* Sc3ZnGa2 (P4/mmm, #123), neutral Ga-on-Zn antisite (Ga_{Zn}), 24-atom cell, μ_i = μ_i(pure element): rVV10 (remark: doubtful: it includes the strain energy of another functional's geometry) formation enthalpy -0.36 eV
* NbWMoS6 (P3m1, #156), neutral S self-interstitial (S_{i}), 36-atom cell, μ_i = μ_i(pure element): HSE06+D3(BJ) (remark: doubtful: it includes the strain energy of another functional's geometry) formation enthalpy 1.70 eV
* InBiS2 (P21/m, #11), (100) surface plane, d_slab = 12.5 Å: rev-vdW-DF2 theoretical energy gap 0.00 eV
* NbMoAs2 (Pc, #7): r2SCAN enthalpy of formation -0.51 eV/atom
* Pd5Zn (P-62m), neutral Pd vacancy (next to 9 Pd and 3 Zn), 36-atom cell, Pd-rich: r2SCAN formation enthalpy 0.97 eV
* ZnReF6 (R-3, #148): DD-RSH-CAM theoretical maximum gap around the Fermi energy 7.457 eV, theoretical energy gap between occupied and unoccupied states 7.457 eV, maximum spin magnetic moment on a single atom 1.917 μ_B
* Cr2NiB2 (Immm, #71), (100) surface plane, d_slab = 10.6 Å: HSE06 E_vac − E_F 4.39 eV
* Cs2PbF2Cl2 (I4/mmm), (100) surface, 12.2 Å film: PBEsol theoretical minimum direct band gap 3.338 eV
* FeSb2O6, (100) film, about 9 Å thick, with S for the outermost O: PBEsol maximum spin magnetic moment on a single atom 3.667 μ_B
* Ta2Co (I4/mcm, #140), Pb at the Ta position (Pb_{Ta}), 6.25% Pb doping: HSE06 DOS within ~0.4 eV of E_F 0.642 states/eV per atom
* 6R-CaSi2: PBEsol cell volume per atom 21.3 Å^3/atom [expt.: CaSi2 (P-3m1): volume = 22.25 Å³/atom (diffraction)]
* MnAg4Pt4 (Cm, #8): PBEsol enthalpy of formation -0.03 eV/atom
* Cs2HgTe2 (Ibam, #72): PBEsol cell volume per atom 44.6 Å^3/atom
* CdZn7S6Te2 (Cm, #8), Sb at the Te position (Sb_{Te}) (next to 1 Cd and 3 Zn), sublattice concentration 1/4: HSE06 (remark: doubtful) total spin magnetic moment of the cell 0.000 μ_B, maximum spin magnetic moment on a single atom 0.000 μ_B
* Sc2W2C3 (C2/m): r2SCAN+SOC (remark: doubtful: it includes the strain energy of another functional's geometry) enthalpy of formation -0.56 eV/atom
* Ca2AgGa5 (Cmcm, #63): PET-MAD-S 1.6 (machine-learned potential) cell volume per atom 20.6 Å^3/atom
* MoP2 (P21): r2SCAN theoretical energy gap 0.00 eV [expt.: MoP2 (orthorhombic Cmc21): band gap = 0 eV (metallic, no gap)]
* Al7As5Sb2 (I-4m2), P substituting for Sb, 1 in 4: r2SCAN lattice constant a 4.081 Å, c lattice constant 40.35 Å, mean distance between the dopant and its 4 nearest neighbours 2.402 Å, relative change in volume per atom -2.616 %
* TaW3S2Se6 (P-6m2), P substituting for Se (site 1 of 3), 1 in 18: PET-OMAD-S (machine-learned potential) (remark: doubtful: it includes the strain energy of another functional's geometry) substitutional energy 1.30 eV
* BaY2NiO5 (Immm, #71), (100) surface plane, d_slab = 7.5 Å: r2SCAN+rVV10 (remark: not the ground state) IP 3.81 eV
* Ni6In2BiSb (P-6m2, #187), neutral Ni vacancy (V_{Ni}) (next to 2 In, 6 Ni and 3 Sb), 30-atom cell, μ_i = μ_i(pure element): r2SCAN formation enthalpy -0.17 eV
* orthorhombic MgGeN2, Bi at the Mg position (Bi_{Mg}), sublattice concentration 1/8: r2SCAN+rVV10 substitutional energy 6.37 eV
* CrPt5P (P4/mmm, #123): PBEsol DOS within ~0.4 eV of E_F 0.732 states/eV per atom, spin polarization around the Fermi energy 70.46 %, maximum spin magnetic moment on a single atom 3.023 μ_B
* Mg3Cd3S2Se4 (Cm, #8), Sb at the Se position (Sb_{Se}) (site 2 of 4), sublattice concentration 1/12: r2SCAN lattice constant a 15.71 Å, b-axis lattice constant 4.178 Å, c lattice constant 10.10 Å, mean distance between the dopant and its 4 nearest neighbours 2.768 Å, relative change in volume per atom 1.246 %
* Ni5CuAl4 (P4/mmm, #123): HSEsol (remark: doubtful) DOS within ~0.2 eV of E_F 0.312 states/eV per atom
* Ti5RhPd4 (P4/mmm), (101) surface, 8.4 Å film: PBEsol surface energy σ 2.37 J m-2
* GdNi2 (Fd-3m), neutral Ni vacancy, 24-atom cell: PBEsol DOS within ~0.4 eV of E_F 0.744 states/eV per atom, spin polarization around the Fermi energy -6.09 %, total spin magnetic moment of the cell 56.63 μ_B, maximum spin magnetic moment on a single atom 6.992 μ_B
* SrCa5Se6 (C2/m, #12), (010) surface plane, d_slab = 12.6 Å: r2SCAN+D3(BJ) IP 4.61 eV
* KNaZnO2 (C2/c, #15), (001) surface plane, d_slab = 6.7 Å: HSE06 theoretical minimum direct band gap 2.950 eV
* Ti4InSnC2 (P-6m2), Al substituting for In, 1 in 4: PBEsol DOS within ~0.4 eV of E_F 0.415 states/eV per atom
* AlAsSiS, sheet: PBEsol theoretical maximum gap around the Fermi energy 1.602 eV, theoretical energy gap between occupied and unoccupied states 1.602 eV
* Cu2ZnO3 (Pmmn, #59), (100) surface plane, d_slab = 3.9 Å: r2SCAN+rVV10 electron affinity χ 5.30 eV